r²SCAN run on ordered Ge0.125Si0.875C (space group #156) finished: cell volume per atom = 10.5 Å3/atom
r²SCAN run on Zn4PS2I (space group #121) finished: magnetic moment per atom = 0.00 μ_B/atom
r²SCAN run on Ni20InSn2B6 (space group #225) finished: formation energy from the elements = -0.26 eV atom⁻¹
r2SCAN+rVV10 run on ordered Cs0.5K0.5Al3O2N2 (space group #113), (001) slab finished: specific surface energy = 0.11 J/m^2
r²SCAN run on Ti4Al2Bi (space group #123) finished: cell volume per atom = 17.9 Å3/atom
r2SCAN+rVV10 run on Hf3Se2 (space group #139), (001) slab finished: electron work function = 3.98 eV
r²SCAN run on Ba2O (space group P4/nmm), (101) surface (remark: on (101), next to Ba) finished: r²SCAN barrier height E_b for dissociative chemisorption of gaseous H2 = 0.08 eV, r2SCAN energy of H2 fragments coadsorbed on neighboring sites = -1.33 eV, TS energy for H2 bond scission calculated with the r2SCAN meta-GGA = 0.08 eV
r²SCAN run on Ta3Al2C (space group #213) finished: cell volume per atom = 14.7 Å3/atom
r2SCAN for the defects, against the other code's G0W0 band edges run on LuAlO3 (space group #62) finished: p-type pinning level above the G0W0 valence band edge = 1.47 eV, n-type doping limit below the G0W0 CBM = 2.40 eV
r²SCAN run on Zn2NiO4 (space group #91) finished: cell volume per atom = 10.0 Å3/atom
the study of doping limits (r2SCAN, against HSE06's band edges) run on La3Cu3Bi4 (space group #220) finished: p-type Fermi-level pinning energy above the valence-band maximum = -0.43 eV, E_CBM − E_pin for n-type doping = 0.22 eV
r²SCAN run on Ti2AuN MAX phase, no spin finished: formation energy from the elements = -1.23 eV atom⁻¹
r²SCAN run on Bi12HfO20 (space group #1) finished: K_0 = 39 GPa
r²SCAN run on Th2N (space group #164) finished: magnetic moment per atom = 0.00 μ_B/atom
r²SCAN run on TiSn2O6 (space group #60) finished: magnetic moment per atom = 0.00 μ_B/atom
HSE run on LaMo6O12 (space group #87) finished: theoretical energy gap = 0.00 eV
r²SCAN run on Fe4Al3 (space group #139) finished: formation energy from the elements = -0.20 eV atom⁻¹
LDA run on Pt (space group #194) finished: formation energy from the elements = 0.03 eV atom⁻¹
r²SCAN run on Ca4Sc7HfZr4AsS23 (space group #1) finished: clamped-ion permittivity ε_∞ computed with the r2SCAN functional = 6.59
r²SCAN run on Sc3IrIn5 (space group P-62m), neutral In vacancy finished: net magnetic moment of the vacancy supercell relative to the pristine supercell = 0.00 μB
HSE run on In4GaAs5 (space group I-4) finished: theoretical energy gap = 0.50 eV; vs expt.: Ga0.2In0.8As (alloy, F-43m): band gap 0.51 eV (film, 300 K, direct; epitaxial single crystal on (100) GaAs, n = 1e17-1e18 cm-3, electroreflectance)
r²SCAN run on low-pressure Mg3BN3 finished: modulus of elasticity in shear = 42 GPa, Young modulus = 110 GPa
HSE run on CeThO4 (space group #166) finished: theoretical minimum vertical gap between the valence and conduction bands = 3.58 eV
r²SCAN run on Ti4Au5C3 (space group P-3m1) finished: K_0 = 175 GPa
r²SCAN run on LiGdHg16Be2Se20 (space group #81), (100) slab (remark: perhaps lowered by a distortion) finished: specific surface energy = 0.27 J/m^2
r2SCAN+rVV10 run on Pb2PtSn3O12 (space group Cmmm) finished: K_0 = 196 GPa
r²SCAN run on Pt2Zn (space group #139) finished: density = 17.37 g/cc, energy relative to the most stable decomposition products = 17 meV/atom, E_coh per atom = 4.71 eV atom⁻¹, DOS at E_F = 0.37 per eV per atom
GGA-PBEsol run on K2BiPaO6 (space group #225) finished: cell volume per atom = 15.4 Å3/atom
r²SCAN run on Ta3W14In2Se (space group Amm2) finished: formation energy from the elements = -0.04 eV atom⁻¹
an estimate of Ce³⁺'s light (PBEsol ΔSCF and a learned potential's force constants, scaled to measurement) run on Rb2GdLuO4 (space group #10) finished: predicted energy of the 5d–4f luminescence of Ce³⁺ = 2.04 eV
r²SCAN run on Ti3Ge2N2 (space group P63/mmc) finished: density = 5.97 g/cc, energy relative to the most stable decomposition products = 87 meV/atom, E_coh per atom = 5.71 eV atom⁻¹, DOS at E_F = 0.42 per eV per atom
r²SCAN run on TiW2B4 (space group #71), (112) slab finished: specific surface energy = 2.54 J/m^2